Computed values

Within HISS, a neutral missing Sr atom (site 2 of 2) in Sr3Ti2SnO9 (space group P-3m1) (30-atom supercell) (remark: doubtful: the run may have ended in a false, metastable or unconverged electronic or spin state) is found to have a theoretical widest gap near the Fermi level of 3.583 eV, a theoretical gap between filled and empty levels of 0.000 eV, a net spin moment of the cell of 2 μB and a largest spin moment on one atom of 0.426 μB. Within r²SCAN, Fe substituting for Ru in Ca2LaRuO6 (space group R-3) (1 in 4) is found to have a theoretical widest gap near the Fermi level of 0.775 eV and a theoretical gap between filled and empty levels of 0.775 eV. Within HSE, Cu2ZnSnS4 (space group P-42c) is found to have a theoretical widest gap near the Fermi level of 1.289 eV and a theoretical gap between filled and empty levels of 1.289 eV. Sn2GeSi3N8 (space group C2/m) was studied in GGA-PBEsol, where its theoretical widest gap near the Fermi level equals 0.995 eV and its theoretical gap between filled and empty levels equals 0.995 eV. Cd2Hg3S3Se2 (space group Imm2) was studied in HISS, where its theoretical widest gap near the Fermi level equals 1.138 eV and its theoretical gap between filled and empty levels equals 1.138 eV. Within B3PW91, a neutral Lu-on-La antisite (site 2 of 2) in La2YLuO6 (space group R3) (30-atom cell) is found to have a theoretical widest gap near the Fermi level of 5.839 eV and a theoretical gap between filled and empty levels of 5.839 eV. Li2MgBr4 (space group Cmmm) was studied in DD-r2SCANH, where its theoretical widest gap near the Fermi level equals 7.470 eV and its theoretical gap between filled and empty levels equals 7.470 eV. Within LDA+U, a substitutional Co impurity at the P site in AgCu2PS4 (space group Pmn21) (1 out of 4) is found to have a theoretical widest gap near the Fermi level of 0.741 eV and a theoretical gap between filled and empty levels of 0.326 eV. A substitutional Nb impurity at the vanadium site in MgCuVO4 (space group Cmcm) (1 out of 6) was studied in HSE, where its theoretical widest gap near the Fermi level equals 2.891 eV and its theoretical gap between filled and empty levels equals 2.891 eV. Experiment gives undoped AgGaO2 (3-layer polytype, R-3m) a band gap of 2.5 eV (powder, diffuse reflectance). Within GGA-PBEsol, a substitutional Hf impurity at the Ga site in 3R-AgGaO2 (25% Hf doping) is found to have a theoretical widest gap near the Fermi level of 0.676 eV and a theoretical gap between filled and empty levels of 0.000 eV. Within HSE, a substitutional Mg impurity at the Cd site in CdIn2O4 (space group I41/amd) (1 out of 4) is found to have a theoretical widest gap near the Fermi level of 2.771 eV and a theoretical gap between filled and empty levels of 2.771 eV. Experimentally, TiO2 (I41/amd) has a band gap of 3.3 eV (anatase, powder, UV-vis diffuse reflectance). anatase TiO2 (space group I41/amd) was studied in DD-RSH-CAM, where its theoretical widest gap near the Fermi level equals 4.646 eV and its theoretical gap between filled and empty levels equals 4.646 eV. Chevrel phase CeMo6Se8 was studied in r²SCAN, where its theoretical widest gap near the Fermi level equals 0.216 eV and its theoretical gap between filled and empty levels equals 0.216 eV. Neutral antisite Ca on the Mg sublattice in Ca4Mg3H14 (space group P-62m) (63-atom supercell) was studied in DD-RSH-CAM, where its theoretical widest gap near the Fermi level equals 4.956 eV and its theoretical gap between filled and empty levels equals 4.956 eV. A substitutional S impurity at the N site (site 1 of 4) in GeSiN2O (space group Pc) (1 out of 16) was studied in DSH, where its theoretical widest gap near the Fermi level equals 2.451 eV, its theoretical gap between filled and empty levels equals 2.070 eV, its net spin moment of the cell equals 1 μB and its largest spin moment on one atom equals 0.183 μB. Within GGA-PBEsol, CdHgZn2Se4 (space group Pmm2) is found to have a theoretical widest gap near the Fermi level of 0.289 eV and a theoretical gap between filled and empty levels of 0.289 eV. MgCdZn2S4 (space group I-42m) was studied in GGA-PBEsol, where its theoretical widest gap near the Fermi level equals 1.999 eV and its theoretical gap between filled and empty levels equals 1.999 eV. As measured, undoped BaTiO3 (P4mm) has a band gap of 3.4 eV. Ru substituting for Ti (site 1 of 2) in BaTiO3 (space group C2221) (1 in 6) was studied in GGA-PBEsol, where its theoretical widest gap near the Fermi level equals 0.332 eV and its theoretical gap between filled and empty levels equals 0.000 eV. Experiment gives Ba2La2CoTe2O12 (R-3) an ordered moment of 0.63 μB (for Co, 1.6 K, powder neutron diffraction). Ba2La2CoTe2O12 (space group R-3) was studied in HSE, where its theoretical widest gap near the Fermi level equals 3.851 eV, its theoretical gap between filled and empty levels equals 3.851 eV and its largest spin moment on one atom equals 2.700 μB. In the lab, undoped NiMoO4 (C2/m) shows a band gap of 2.2 eV. A substitutional Ga impurity at the Ni site (site 1 of 2) in α-NiMoO4 (1 out of 4) was studied in HSE, where its theoretical widest gap near the Fermi level equals 3.239 eV, its theoretical gap between filled and empty levels equals 0.000 eV, its net spin moment of the cell equals 5 μB and its largest spin moment on one atom equals 1.730 μB. S substituting for O (site 2 of 3) in RbTaP2O8 (space group C2/m) (1 in 24) was studied in mBJ, where its theoretical widest gap near the Fermi level equals 3.808 eV and its theoretical gap between filled and empty levels equals 3.808 eV. When undoped MgCu2SiS4 (Pmn21) is measured, the band gap is 3.2 eV (powder, UV/Vis/NIR diffuse reflectance). Within HSE, Ti substituting for Cu in MgCu2SiS4 (space group Pmn21) (1 in 8) is found to have a theoretical widest gap near the Fermi level of 1.400 eV, a theoretical gap between filled and empty levels of 0.589 eV, a net spin moment of the cell of 3 μB and a largest spin moment on one atom of 1.787 μB. In2Ga6Se7S (space group P3m1) was studied in r²SCAN, where its theoretical widest gap near the Fermi level equals 1.197 eV and its theoretical gap between filled and empty levels equals 1.197 eV. Within r²SCAN, a substitutional S impurity at the F site in cubic Rb2TiF6 (1 out of 24) (remark: doubtful) is found to have a theoretical widest gap near the Fermi level of 1.571 eV.